Simulation summary

Compound & Space group & System & Method & Cell volume per atom [A^3/atom] & lab value \\
\hline
CoLiSe$_2$ & R-3m & - & DFT-PBEsol & 16 & - \\
Ni$_3$C & P6$_3$22 & - & PET-OMat-S (machine-learned potential) & 10 & - \\
fcc Ag & - & -1.5% biaxial strain parallel to (001) & DFT (r2SCAN) & 17 & unstrained Ag (Fm-3m): volume = 16.87 Å³/atom (diffraction) \\
LaGa2 & P6/mmm & - & DFT (r2SCAN) & 24 & volume = 23.72 Å³/atom (293 K, diffraction) \\